formula  space group  case  experimental value  theory  remark  atomic volume [A^3/atom]
CdHg2STe3Zn  Amm2  -  -  DFT (PBEsol)  -  30.2
IrPtSn4  P4/mmm  under biaxial strain of +0.8% in the (001) plane  -  PET-OMat-S (machine-learned potential)  -  22.9
indium(I) sulfide (In2S)  R-3m  -  -  r2SCAN+SOC  -  25.2
Sc2SeS  R3m  -  -  HSE06 hybrid DFT  -  18.8
MgLu2Al7  P-4m2  -  -  r2SCAN+D3(BJ)-ATM  -  19.5
chalcopyrite copper gallium selenide  -  at p = 2 GPa  CuGaSe2 (I-42d) at ambient pressure: volume = 21.76 Å³/atom (293 K, diffraction)  r2SCAN meta-GGA  -  21.2
A15 GaMo3  -  -  volume = 15.06 Å³/atom (40 K, diffraction)  DFT (PBEsol)  -  14.8
Rb3K3TeS2Se3  R3  +1.5% uniaxial strain along [1-100]  -  r2SCAN meta-GGA  -  37.4
Al2NiRh  P3m1  -  -  SevenNet-l3i5 (machine-learned potential)  -  14.4
GeSi2Zr  I4/mmm  -  -  DFT (PBEsol)  -  16.3
Al4NiRhRu2  Pmm2  -3% [100] uniaxial strain  -  MACE-MPA-0 (machine-learned potential)  -  13.0
AlAsC2Mo4  P-6m2  -  -  BEEF-vdW  -  13.5
LaIr2B2N  I4/mmm  -  -  PET-OMAD-S (machine-learned potential)  -  12.6
HfIr4TaZn2  P4/mmm  -  -  r2SCAN meta-GGA  -  15.2
IrLuSi3  I4mm  -  -  optB86b-vdW+U  -  16.8
CoLaNiP2  I-4m2  -  -  HSE06 hybrid DFT  -  16.0
Ca2Ga3Mg  R-3m  -  -  DFT (PBEsol)  -  21.3
Nb5W3  P4/mmm  -  -  DFT (PBEsol)  -  16.7
Al2GaN4Sc  P4mm  at p = 4 GPa  -  MS0  -  9.3
Ag3O4Sb  P-43n  -1% [110] uniaxial strain  -  HSE06 hybrid DFT  -  15.8
indium monoselenide (InSe)  C2/m  under biaxial strain of -0.75% in the (100) plane  -  PET-MAD-S 1.6+D3(BJ) (machine-learned potential)  doubtful: it relaxed to a cell whose proportions differ from the given one's by over 8%  26.6
ordered Ta0.5Nb0.5Co5  C2/m  -  -  SevenNet-l3i5 (machine-learned potential)  -  11.8
Ag2MgSe4Sn  I-42m  -  -  HSE06 hybrid DFT  -  27.6
LaCo2Ga5  Immm  -  -  HSE06 hybrid DFT  -  16.8